1. sphalerite ZnTe: WC calculated widest band gap in the vicinity of the Fermi level 1.093 eV, calculated E_LUMO − E_HOMO 1.093 eV; vs measured: band gap = 2.25 eV (cubic, 300 K)
2. Cd₃ZnSSe₃ (space group P3m1, no. 156), As dopant on a Se site (AsSe) (site 2 of 3), 1 out of 12: HSE06 hybrid DFT (remark: doubtful: a missing or small moment may come from starting with too little spin, or none) calculated widest band gap in the vicinity of the Fermi level 1.071 eV, total spin moment per cell 0.000 Bohr magnetons, largest single-site spin moment (m_max) 0.000 Bohr magnetons
3. CaPdO₃ (space group Cmcm, no. 63): HSE06 hybrid DFT calculated widest band gap in the vicinity of the Fermi level 2.484 eV, calculated E_LUMO − E_HOMO 2.484 eV
4. Sr3Gd4O9 (space group R3), neutral O vacancy (site 1 of 3), 32-atom cell: HSE06 hybrid DFT calculated widest band gap in the vicinity of the Fermi level 2.755 eV, calculated E_LUMO − E_HOMO 0.894 eV, total spin moment per cell 56 Bohr magnetons, largest single-site spin moment (m_max) 6.934 Bohr magnetons
5. Hf₅S₈Se₂ (space group P3m1, no. 156), neutral Se antisite on the S site (SeS) (site 8 of 8), 45 atoms per supercell: DD-r2SCANH calculated widest band gap in the vicinity of the Fermi level 1.564 eV, calculated E_LUMO − E_HOMO 1.564 eV; vs measured: undoped HfS1.6Se0.4 (alloy, P-3m1): band gap = 1.73 eV (300 K, optical absorption edge)
6. Li₃SbS₄ (space group I4̄2m, no. 121), P dopant on a Sb site (PSb), 1 out of 8: HISS calculated widest band gap in the vicinity of the Fermi level 4.073 eV, calculated E_LUMO − E_HOMO 4.073 eV
7. NbCl₂I₂ (space group Immm, no. 71), neutral I antisite on the Cl site (ICl), 40 atoms per supercell: HSE06+D3(BJ) calculated widest band gap in the vicinity of the Fermi level 1.827 eV, calculated E_LUMO − E_HOMO 1.827 eV
8. 1T-PtS₂: N12-SX calculated widest band gap in the vicinity of the Fermi level 1.554 eV, calculated E_LUMO − E_HOMO 1.554 eV; vs measured: band gap = 0.95 eV (layer-type structure)
9. Cd5SSeTe3 (space group P1): DFT (PBEsol) calculated widest band gap in the vicinity of the Fermi level 0.307 eV, calculated E_LUMO − E_HOMO 0.307 eV
10. YSc₂In₃Te₆ (space group C2/m, no. 12), I dopant on a Te site (ITe) (site 1 of 2), 1 out of 18: HSE06 hybrid DFT calculated widest band gap in the vicinity of the Fermi level 0.326 eV, calculated E_LUMO − E_HOMO 0.000 eV
11. kesterite-type Cu₂ZnGeTe₄, Na dopant on a Cu site (NaCu) (site 2 of 2), 1 out of 8: optB88-vdW calculated widest band gap in the vicinity of the Fermi level 0.408 eV, calculated E_LUMO − E_HOMO 0.000 eV
12. wurtzite GaN (space group P6₃mc, no. 186), Cl dopant on a N site (ClN), Cl doping level: 5.56%: HSE06 hybrid DFT calculated widest band gap in the vicinity of the Fermi level 2.471 eV, calculated E_LUMO − E_HOMO 0.000 eV; vs measured: undoped GaN (P63mc): band gap = 3.39 eV (bulk)
13. WMoS₄, Sc dopant on a Mo site (ScMo) in a sheet, 1 out of 6: r2SCAN meta-GGA calculated widest band gap in the vicinity of the Fermi level 0.911 eV, calculated E_LUMO − E_HOMO 0.000 eV
14. InGa₆P₃As₄ (space group R3m, no. 160), neutral As antisite on the P site (AsP) (site 2 of 3), 42 atoms per supercell: r2SCAN meta-GGA calculated widest band gap in the vicinity of the Fermi level 0.999 eV, calculated E_LUMO − E_HOMO 0.999 eV
15. Pb2VO2F5 (space group P-1), Al substituting for Pb (site 1 of 2), 1 in 8: HISS calculated widest band gap in the vicinity of the Fermi level 4.278 eV, calculated E_LUMO − E_HOMO 4.278 eV, total spin moment per cell 1 Bohr magnetons, largest single-site spin moment (m_max) 0.801 Bohr magnetons
16. MgGa₂SnN₄ (space group Pm, no. 6), neutral Ga vacancy defect (VGa) (site 2 of 2), 32 atoms per supercell: GW (G0W0 from r2SCAN) calculated widest band gap in the vicinity of the Fermi level 1.444 eV, calculated E_LUMO − E_HOMO 1.444 eV